formula  space group  functional  V/N [Å3/atom]  expt.
C  Cmcm  r2SCAN meta-GGA  6.1  C (Fd-3m): volume 5.67 Å³/atom (323 K, diffraction)